Lu2MgS3 in P-3m1 by r2SCAN meta-GGA → single-crystal elastic constant C33 152.6 GPa, single-crystal elastic constant C44 67.64 GPa, polycrystalline Poisson's ratio ν (Hill average) 0.271, longitudinal sound velocity vl (polycrystalline) 4.845 km s⁻¹, polycrystalline shear wave velocity 2.715 km s⁻¹, Debye characteristic temperature from elastic data 337.8 K
SnFe2 in P-3m1 by PET-OMat-S (machine-learned potential) → average volume per atom 14 Å3/atom [measured: SnFe2 (P63/mmc): volume 13.45 Å³/atom (diffraction)]